{"compound": "In₂Al₃PAs₄", "space_group": "Cm, no. 8", "method": "MACE-MPA-0 (machine-learned potential)", "volume [Å³ per atom]": 25.0}
{"compound": "Co₈SiGe₃", "space_group": "Imm2, no. 44", "system": "pressure: 16 GPa", "method": "PBEsol", "volume [Å³ per atom]": 10.3}
{"compound": "RuNi₃Ge₃Si", "space_group": "Pm, no. 6", "system": "biaxially strained by -1.2% in the (001) plane", "method": "PBE", "volume [Å³ per atom]": 13.6}
{"compound": "YScPb", "space_group": "I4/mmm, no. 139", "system": "biaxially strained by -0.75% in the (001) plane", "method": "r2SCAN", "volume [Å³ per atom]": 26.9}
{"compound": "PtS₂ (platinum disulfide)", "space_group": "P-3m1, no. 164", "system": "biaxially strained by -1.6% in the (0001) plane", "method": "LDA", "volume [Å³ per atom]": 16.4, "observed": "unstrained PtS2 (P-3m1): volume 18.26 Å³/atom (diffraction)"}
{"compound": "2H-gallium arsenide", "method": "PBE", "volume [Å³ per atom]": 23.8, "observed": "GaAs (F-43m): volume 22.59 Å³/atom (diffraction)"}
{"compound": "Hf₂SnSe₆", "space_group": "P-3m1, no. 164", "method": "PBE+D3(BJ)", "volume [Å³ per atom]": 24.8}
{"compound": "BaAg₂O₂", "space_group": "P-3m1, no. 164", "method": "PBEsol", "volume [Å³ per atom]": 16.9}
{"compound": "Sc₄O₃S₃", "space_group": "P2/m, no. 10", "system": "pressure: 8 GPa", "method": "SevenNet-0 (machine-learned potential)", "remark": "doubtful: it relaxed to a cell whose proportions differ from the given one's by over 8%", "volume [Å³ per atom]": 14.2}
{"compound": "Zr₄CP₄", "space_group": "I4/mmm, no. 139", "method": "PET-OMAD-S (machine-learned potential)", "volume [Å³ per atom]": 23.6}
{"compound": "TaCu", "space_group": "P6₃/mmc, no. 194", "method": "vdW-DF2", "volume [Å³ per atom]": 17.4}
{"compound": "BaSrZrTiO₆", "space_group": "Pmmm, no. 47", "system": "under uniaxial strain of -0.8% in the [010] direction", "method": "PBE", "volume [Å³ per atom]": 13.7}